Computed values

cristobalite-like BPO4, +1% (001) biaxial strain / r2SCAN / mean electron effective mass 0.56 m_e
stishovite (SiO2) (space group P42/mnm) / RPBE / mean electron effective mass 0.49 m_e; vs lab value: SiO2 (amorphous): electron mass 0.5 m_e (film, tunnelling effective mass, thermally grown thin oxide, Fowler-Nordheim tunnelling)
ordered Sc0.5Al0.5N (space group No. 115), +0.75% (100) biaxial strain / PBEsol / mean electron effective mass 0.62 m_e
MgZnTe2 (space group P-4m2), +1% biaxial strain in the (001) plane, other dimensions held / PBEsol / mean electron effective mass 0.12 m_e
wurtzite ZnS (space group No. 186), -3% (11-20) biaxial strain / rev-vdW-DF2 / mean electron effective mass 0.18 m_e; vs lab value: unstrained ZnS (P63mc): electron mass 0.28 m_e (experimental value quoted from Madelung's 1992 compilation)
NaBr (space group No. 225), at the lattice parameters of NaCl / revTPSS / mean electron effective mass 0.30 m_e
cooperite (PtS) / revTPSS / mean electron effective mass 1.12 m_e
wurtzite ZnTe (space group No. 186) / PBEsol / mean electron effective mass 0.09 m_e; vs lab value: ZnTe (F-43m): electron mass 0.12 m_e (weighted average over directions)
ZnSiN2 (space group P3m1) / PBE+D3(BJ) / mean electron effective mass 0.26 m_e
BAlN2 (space group No. 26) / r2SCAN+D3(BJ) / mean electron effective mass 0.68 m_e
Cu3Al2InO6 (space group C2/m) / PBEsol / mean electron effective mass 0.59 m_e
K2Te (space group No. 225) / PBE+D3 / mean electron effective mass 0.30 m_e
cassiterite (SnO2) / PBE / mean electron effective mass 0.18 m_e; vs lab value: electron mass 0.3 m_e (density-of-states)
rocksalt NaF, at p = 1.5 GPa / revPBE / mean electron effective mass 0.58 m_e
YAlN2 (space group No. 129) / PBEsol (remark: doubtful: the gap is so narrow that the bands may be inverted) / mean electron effective mass 0.20 m_e
zincblende BeTe / PBE / mean electron effective mass 0.28 m_e